First-principles data

HISS run on Al4GaPAs4 (010) [Cm, monoclinic], slab thickness = 6.0 Å finished: calculated smallest direct gap = 1.437 eV
DFT (LDA) run on ZnHgMgS3 (010) [Imm2, orthorhombic], slab thickness = 4.0 Å finished: calculated smallest direct gap = 2.037 eV
rVV10 run on ScGaN2 [R-3m], (10-10) surface, 5.4 Å film finished: calculated smallest direct gap = 0.847 eV
HSE12 run on ordered PbSe0.5Te0.5 (110) [P2/m, monoclinic], slab thickness = 3.8 Å finished: calculated smallest direct gap = 1.194 eV [lab value: bulk PbSe0.5Te0.5 (alloy, Fm-3m): band gap = 0.3 eV (300 K, optical gap)]
optB88-vdW run on Mg2Si3O8 [C2/m], (110) surface, 9.4 Å film finished: calculated smallest direct gap = 4.364 eV
hybrid DFT (HSE06) run on Sc4N2Se3 (010) [C2/m, monoclinic], slab thickness = 5.5 Å finished: calculated smallest direct gap = 1.493 eV
HISS run on Sc4SbBi3 (110) [P2/c, monoclinic], slab thickness = 10.6 Å (remark: doubtful) finished: calculated smallest direct gap = 0.348 eV
hybrid DFT (HSE06) run on SrTe (10-10) [P63/mmc, hexagonal], slab thickness = 15.9 Å finished: calculated smallest direct gap = 2.593 eV [lab value: bulk SrTe (Fm-3m): smallest direct gap = 3.6 eV (optical spectroscopy)]
hybrid DFT (HSE06) run on FrGaSSe [P-1], (110) surface, 10.6 Å film finished: calculated smallest direct gap = 3.470 eV
HISS+SOC run on SnCsFBr2 (010) [P21/m, monoclinic], slab thickness = 8.7 Å (remark: doubtful: the cells may differ in a second way, such as a distortion that only some of them made, so their differences needn't come from the stated change) finished: calculated smallest direct gap = 4.278 eV
HSEsol run on MoCu2Se4 [P-42m, tetragonal] finished: calculated smallest direct gap = 1.799 eV
optB88-vdW run on CsTl2NbTe4 [I-42m], (100) surface, 20.5 Å film finished: calculated smallest direct gap = 1.218 eV